zincblende gallium phosphide by PET-OMat-S (machine-learned potential) => empirically predicted hardness HV 7.488 GPa, aggregate compressional wave velocity VP 5.938 km/s, transverse sound velocity vt of the polycrystalline aggregate 3.518 km/s, Debye temperature from elastic wave velocities 421.4 K; vs experiment: Knoop hardness = 8.24 GPa, longitudinal speed of sound = 6.32 km/s (298 K), transverse speed of sound = 3.75 km/s, Debye temperature = 445 K (zincblende)
gray tin (tin) by rev-vdW-DF2 => empirically predicted hardness HV 2.992 GPa, aggregate compressional wave velocity VP 3.371 km/s, transverse sound velocity vt of the polycrystalline aggregate 1.939 km/s, Debye temperature from elastic wave velocities 191.7 K; vs experiment: Debye temperature = 210 K (gray); Sn (I41/amd): Vickers hardness = 5 kgf/mm², or 0.049 GPa (typical value), longitudinal speed of sound = 3.32 km/s (293 K, isotropic solid), transverse speed of sound = 1.67 km/s (polycrystal, 295 K)
zincblende gallium antimonide by DFT (LDA) => empirically predicted hardness HV 5.222 GPa, aggregate compressional wave velocity VP 4.223 km/s, transverse sound velocity vt of the polycrystalline aggregate 2.458 km/s, Debye temperature from elastic wave velocities 268.1 K; vs experiment: Knoop hardness = 450 kgf/mm² (300 K), longitudinal speed of sound = 4.26 km/s (298 K), transverse speed of sound = 2.52 km/s, Debye temperature = 266 K (referred to 0 K)
zincblende gallium arsenide by Tersoff (force field) => empirically predicted hardness HV 5.831 GPa, aggregate compressional wave velocity VP 4.848 km/s, transverse sound velocity vt of the polycrystalline aggregate 2.694 km/s, Debye temperature from elastic wave velocities 316.1 K; vs experiment: Vickers hardness = 7.5 GPa (sphalerite, 50 g load), longitudinal speed of sound = 5.24 km/s, transverse speed of sound = 3.35 km/s (300 K), Debye temperature = 363 K (single crystal, 300 K, calorimetric)
diamond-cubic germanium (Fd-3m, no. 227) by DFT (LDA) => empirically predicted hardness HV 7.649 GPa, aggregate compressional wave velocity VP 5.048 km/s, transverse sound velocity vt of the polycrystalline aggregate 3.058 km/s, Debye temperature from elastic wave velocities 357.7 K; vs experiment: Vickers hardness = 780 kgf/mm² (diamond), longitudinal speed of sound = 5.41 km/s, transverse speed of sound = 3.26 km/s, Debye temperature = 378 K (diamond cubic, calorimetric, from low-temperature heat capacity)
Al4PN3 (P-43m, no. 215) by MACE-MPA-0 (machine-learned potential) => empirically predicted hardness HV 10.71 GPa, aggregate compressional wave velocity VP 9.104 km/s, transverse sound velocity vt of the polycrystalline aggregate 4.876 km/s, Debye temperature from elastic wave velocities 696.9 K
SiSn (F-43m) by MACE-MPA-0 (machine-learned potential) => empirically predicted hardness HV 3.949 GPa, aggregate compressional wave velocity VP 4.840 km/s, transverse sound velocity vt of the polycrystalline aggregate 2.420 km/s, Debye temperature from elastic wave velocities 268.5 K
ordered GaSb0.25As0.75 (P-43m, no. 215) by MACE-MPA-0 (machine-learned potential) => empirically predicted hardness HV 4.177 GPa, aggregate compressional wave velocity VP 4.190 km/s, transverse sound velocity vt of the polycrystalline aggregate 2.315 km/s, Debye temperature from elastic wave velocities 262.1 K
In4P3N (P-43m, no. 215) by DFT (LDA) => empirically predicted hardness HV 5.166 GPa, aggregate compressional wave velocity VP 4.915 km/s, transverse sound velocity vt of the polycrystalline aggregate 2.541 km/s, Debye temperature from elastic wave velocities 301.4 K
SiGe7 (P-43m) by DFT-PBE (remark: doubtful: the k-mesh, or the interpolation on it, may be too coarse) => empirically predicted hardness HV 4.812 GPa, aggregate compressional wave velocity VP 4.525 km/s, transverse sound velocity vt of the polycrystalline aggregate 2.590 km/s, Debye temperature from elastic wave velocities 299.4 K
zincblende indium antimonide by DFT (LDA) => empirically predicted hardness HV 3.436 GPa, aggregate compressional wave velocity VP 3.632 km/s, transverse sound velocity vt of the polycrystalline aggregate 1.977 km/s, Debye temperature from elastic wave velocities 203.2 K; vs experiment: microindentation hardness = 225 kgf/mm², or 2.21 GPa (zinc blende, 20 g load, PMT-3 microhardness tester), longitudinal speed of sound = 3.8 km/s, transverse speed of sound = 1.91 km/s (293 K), Debye temperature = 205 K (from elastic constants, ultrasonic elastic constants at low temperature)
Al4P3N (P-43m, no. 215) by PET-MAD-S 1.6 (machine-learned potential) => empirically predicted hardness HV 9.403 GPa, aggregate compressional wave velocity VP 8.548 km/s, transverse sound velocity vt of the polycrystalline aggregate 4.936 km/s, Debye temperature from elastic wave velocities 629.0 K
zincblende indium arsenide by GFN1-xTB (tight binding) => empirically predicted hardness HV 2.091 GPa, aggregate compressional wave velocity VP 3.548 km/s, transverse sound velocity vt of the polycrystalline aggregate 1.573 km/s, Debye temperature from elastic wave velocities 173.8 K; vs experiment: Knoop hardness = 390 kgf/mm², longitudinal speed of sound = 4.2 km/s, transverse speed of sound = 2.35 km/s, Debye temperature = 247 K (zinc blende)
diamond cubic Si (Fd-3m) by Tersoff (force field) => empirically predicted hardness HV 7.803 GPa, aggregate compressional wave velocity VP 8.462 km/s, transverse sound velocity vt of the polycrystalline aggregate 4.712 km/s, Debye temperature from elastic wave velocities 575.1 K; vs experiment: Knoop hardness = 1150 kgf/mm² (cubic, 298 K), longitudinal speed of sound = 9.2 km/s, transverse speed of sound = 5.84 km/s, Debye temperature = 645 K (diamond, 300 K)
ordered Ge2.5Si0.5N4 (F-43m, no. 216) by PET-MAD-S 1.6+D3(BJ) (machine-learned potential) => empirically predicted hardness HV 28.59 GPa, aggregate compressional wave velocity VP 9.052 km/s, transverse sound velocity vt of the polycrystalline aggregate 5.487 km/s, Debye temperature from elastic wave velocities 852.7 K
Ga3InAs4 (P-43m) by DFT-PBEsol => empirically predicted hardness HV 5.532 GPa, aggregate compressional wave velocity VP 4.555 km/s, transverse sound velocity vt of the polycrystalline aggregate 2.607 km/s, Debye temperature from elastic wave velocities 298.9 K
ordered Al0.25In0.75P (P-43m, no. 215) by PET-OMat-S (machine-learned potential) => empirically predicted hardness HV 5.113 GPa, aggregate compressional wave velocity VP 5.156 km/s, transverse sound velocity vt of the polycrystalline aggregate 2.861 km/s, Debye temperature from elastic wave velocities 325.1 K
Sn4C3Ge (P-43m) by DFT-PBE => empirically predicted hardness HV 8.203 GPa, aggregate compressional wave velocity VP 5.103 km/s, transverse sound velocity vt of the polycrystalline aggregate 2.951 km/s, Debye temperature from elastic wave velocities 362.9 K
zincblende indium nitride by MACE-MPA-0 (machine-learned potential) => empirically predicted hardness HV 7.080 GPa, aggregate compressional wave velocity VP 5.138 km/s, transverse sound velocity vt of the polycrystalline aggregate 2.666 km/s, Debye temperature from elastic wave velocities 351.0 K; vs experiment: InN (P63mc): nanoindentation hardness = 8.8 GPa (295 K, nanoindentation on the basal faces); InN (wurtzite, P63mc): Debye temperature = 660 K (calorimetric, calorimetry)
ordered InSb0.75P0.25 (P-43m, no. 215) by DFT-r2SCAN => empirically predicted hardness HV 3.739 GPa, aggregate compressional wave velocity VP 3.882 km/s, transverse sound velocity vt of the polycrystalline aggregate 2.134 km/s, Debye temperature from elastic wave velocities 221.5 K
willemite-II silicon nitride by PET-MAD-S 1.6 (machine-learned potential) => empirically predicted hardness HV 23.33 GPa, aggregate compressional wave velocity VP 11.55 km/s, transverse sound velocity vt of the polycrystalline aggregate 6.663 km/s, Debye temperature from elastic wave velocities 1038 K; vs experiment: Si3N4 (phase not stated): longitudinal speed of sound = 10607 m/s (ceramic), transverse speed of sound = 6.25 km/s (approximate), Debye temperature = 1150 K; Si3N4 (β, P63/m): Vickers hardness = 16 GPa
In4SbP3 (P-43m) by DFT-PBE => empirically predicted hardness HV 3.977 GPa, aggregate compressional wave velocity VP 4.259 km/s, transverse sound velocity vt of the polycrystalline aggregate 2.346 km/s, Debye temperature from elastic wave velocities 252.7 K
zinc-blende InP (F-43m) by GFN1-xTB (tight binding) => empirically predicted hardness HV 3.937 GPa, aggregate compressional wave velocity VP 4.756 km/s, transverse sound velocity vt of the polycrystalline aggregate 2.397 km/s, Debye temperature from elastic wave velocities 267.8 K; vs experiment: microindentation hardness = 435 kgf/mm², longitudinal speed of sound = 4.99 km/s, transverse speed of sound = 3.08 km/s, Debye temperature = 424 K (sphalerite, 200 K, calorimetric, from heat capacity at the stated temperature)
ordered In0.75Ga0.25P (P-43m, no. 215) by PET-OMAD-S (machine-learned potential) => empirically predicted hardness HV 4.854 GPa, aggregate compressional wave velocity VP 4.866 km/s, transverse sound velocity vt of the polycrystalline aggregate 2.629 km/s, Debye temperature from elastic wave velocities 302.8 K